DFT results

formula, space group, functional, B0 [GPa], measured
rhombohedral Fe₃CoNi, R3m, MEAM (force field), 188, -
VFe, Pm-3m, LDA, 268, bulk modulus = 176 GPa (ultrasonic pulse-echo)
rhombohedral MnFe₂CoNi₁₂, R3̄m, PET-OMat-S (machine-learned potential), 174, -
trigonal TaHfN, P31m, PET-OMAD-S (machine-learned potential), 219, -
rock-salt GeSe, Fm3̄m, LDA, 71, GeSe (Pnma): bulk modulus = 37.9 GPa
trigonal GaB₃As₄, P3m1, GGA-PBEsol, 112, -
hexagonal Y₂ScAlO₆, P6̄m2, GGA-PBEsol, 171, -
face-centered cubic Pd, -, WC, 213, "bulk modulus = 187 GPa (fcc, 298 K, annealed)"
chalcopyrite LiInS₂, -, PET-OMat-S (machine-learned potential), 37, -
Sn2GeSiO8, Pm, GGA-PBEsol, 220, -
FeSi-type RuSi, P213, r²SCAN, 222, -
Al4TeSe2S, P3m1, SevenNet-l3i5+D3(BJ) (machine-learned potential), 23, -